Simulation summary

* Cu2AgTi (Fm-3m, no. 225): EAM (force field) frequency of the lowest Γ-point optical mode (negative values denote imaginary frequencies) 159.9 1/cm
* CuSbSe2O8 (Pm): LDA+U calculated energy band gap 0.57 eV
* ZrS (P4/nmm, no. 129): PET-MAD-S 1.6 (machine-learned potential) (remark: doubtful: it relaxed to a cell whose proportions differ from the given one's by over 8%) cell volume per atom 18.6 A^3/atom [expt.: volume = 19.88 Å³/atom (diffraction)]
* TaHfC2 (P-4m2, no. 115), ε_biax = -1% in the (100) plane: GGA-PBEsol mean density of states in a window of roughly ±0.2 eV centred on E_F 0.327 states/eV per atom, mean magnitude of the group velocity on the Fermi surface 6.042 10⁵ m/s, strain energy 2.876 meV atom⁻¹, average in-plane normal stress (+ tensile, − compressive) -3.079 GPa
* ZrTiSi4 (C2/m), +1.6% biaxial strain in the (100) plane: GGA-PBE mean density of states in a window of roughly ±0.4 eV centred on E_F 0.286 states/eV per atom
* Nb3VSe6 (P6322): GGA-PBEsol mean density of states in a window of roughly ±0.4 eV centred on E_F 0.213 states/eV per atom, spin polarisation in the vicinity of the Fermi level 61.56 %, maximum local spin moment 1.813 μB
* Al2InPAs2 (Cm, no. 8): PET-OMat-S (machine-learned potential) cell volume per atom 24.3 A^3/atom
* Zn2SSe (P3m1, no. 156), ε_biax = -0.5% in the (0001) plane: PBE+D3(BJ) calculated energy band gap 1.67 eV
* Be2BVO6 (R3): PET-OMat-S (machine-learned potential) cell volume per atom 9.5 A^3/atom
* HfGeSi2O8 (Imm2, no. 44), ε_biax = -1% in the (001) plane: GGA-PBEsol longest Si–neighbour distance in the first coordination sphere 1.973 Å, (001) out-of-plane strain 0.617 %
* W2TaN3 (P-3m1, no. 164): SevenNet-l3i5 (machine-learned potential) polycrystalline shear modulus in the Voigt-Reuss-Hill approximation 73.49 GPa, isotropic Young's modulus in the Voigt–Reuss–Hill (VRH) scheme 200.6 GPa, C11 361.2 GPa, C12 246.9 GPa, C13 92.29 GPa, C33 653.2 GPa
* CoAg (P4/nmm): GGA-PBE calculated energy band gap 0.00 eV